Computed values

With r2SCAN meta-GGA, we obtain for Li3AgH (No. 221) a net magnetization of 0.00 μ_B/atom. With r2SCAN meta-GGA, we obtain for ThGeTe (No. 139) a net magnetization of 0.00 μ_B/atom. Calculations on Ba2Sr2Ti3GeO12 (No. 224) with r2SCAN meta-GGA yield an average volume per atom of 12.2 Å^3/atom. With G0W0@r²SCAN, we obtain for PdBrF (No. 156) a lowest direct QP gap from one-shot GW starting from r2SCAN of 2.41 eV and an energy of the minimum direct gap above Eg in r²SCAN-based G₀W₀ of 0.07 eV. Calculations on CrNiB3 (No. 63) with r2SCAN meta-GGA yield a theoretical density of 6.08 g/cm³, a cohesive energy per atom of 5.65 eV atom⁻¹ and a DOS at the Fermi level of 0.286 per eV per atom. With HSE06 hybrid DFT, we obtain for K3LiTi2O6 (No. 12) (remark: without LO-TO splitting) a maximum zone-center phonon frequency (no LO-TO splitting) of 636 cm^-1. With r²SCAN+rVV10, we obtain for CsSb4O6Cl (No. 191) a theoretical density of 4.59 g/cm³, an energy above the convex hull of competing phases of 76 meV per atom and a cohesive energy per atom of 4.05 eV atom⁻¹. In the lab, ZrBeSi (P63/mmc) shows a density of 4.95 g/cm³ (filled NiAs type, X-ray diffraction). Calculations on ZrBeSi (No. 194) with r2SCAN meta-GGA yield a theoretical density of 4.89 g/cm³, an energy above the convex hull of competing phases of -106 meV per atom, a cohesive energy per atom of 5.50 eV atom⁻¹ and a DOS at the Fermi level of 0.12 per eV per atom. With r2SCAN meta-GGA, we obtain for Sc3AuBe3Si2 (No. 189) a net magnetization of 0.00 μ_B/atom. Calculations on Tc4Fe2AlGe (R-3m) with DFT (PBE) yield an average volume per atom of 13.6 Å^3/atom. With DFT (PBEsol), we obtain for SnSbTe (No. 164) an average volume per atom of 31.0 Å^3/atom. With DFT (PBEsol), we obtain for Hf2TcAl (No. 225) an intrinsic resistivity at 300 K of 40.6 μΩ·cm. With r2SCAN meta-GGA, we obtain for BiScWO6 (P3) an average volume per atom of 13.6 Å^3/atom. Calculations on Cr2UO6 (P-31m) with r2SCAN meta-GGA yield a largest site-resolved magnetic moment of 2.29 μ_B, a μ0M of 0.00 T and an energy change from FM to the most stable non-FM ordering of -50.2 meV per magnetic atom. With r2SCAN meta-GGA, we obtain for ScNi2Si3 (I4/mmm) (remark: the magnetic order is undecided) a largest site-resolved magnetic moment of 0.34 μ_B, a μ0M of 0.05 T, an abs((N_↑ − N_↓)/(N_↑ + N_↓)) at EF of 4 % and an energy change from FM to the most stable non-FM ordering of -0.3 meV per magnetic atom. Calculations on SrZn2P2 (No. 164) with r2SCAN meta-GGA yield a theoretical density of 4.55 g/cm³, an energy above the convex hull of competing phases of -98 meV per atom and a cohesive energy per atom of 3.14 eV atom⁻¹. With r²SCAN, averaged at 300 K, we obtain for Ac2ThO4Te (No. 123) an average effective mass of holes of 0.67 m_0. With r2SCAN meta-GGA, we obtain for GaHfF7 (No. 12) an enthalpy of formation of -3.52 eV atom⁻¹. Calculations on Bi2Sb2Te3 (No. 166) (temperature: 300, doping: 20) with a constant relaxation time in r²SCAN with spin-orbit coupling yield a constant-relaxation-time thermoelectric power for 10²⁰ electrons/cm³ at 300 K of -121 μV/K and a Seebeck coefficient at 300 K and a hole concentration of 10²⁰ cm⁻³ in the constant relaxation time approximation of 80 μV/K. Calculations on RbKCu2H4 (No. 13) with r2SCAN meta-GGA yield an enthalpy of formation of -0.20 eV atom⁻¹. With r2SCAN meta-GGA, we obtain for YCuTe2 (No. 10) an electron effective mass m* of 0.27 m_0. Calculations on Lu2(CN2)Cl4 (No. 12) with r²SCAN+D4 yield a frequency of the lowest Γ-point optical mode of 36 cm^-1 and a frequency of the highest optical mode at the Γ point (LO–TO splitting included) of 2187 cm^-1. Calculations on SrZnSbH (No. 156) with r²SCAN+rVV10 yield an average volume per atom of 21.0 Å^3/atom. As measured, RbBe2F5 (P1) has a volume of 14.31 Å³/atom (diffraction). Calculations on RbBe2F5 (C2) with r2SCAN meta-GGA yield an average volume per atom of 15.0 Å^3/atom.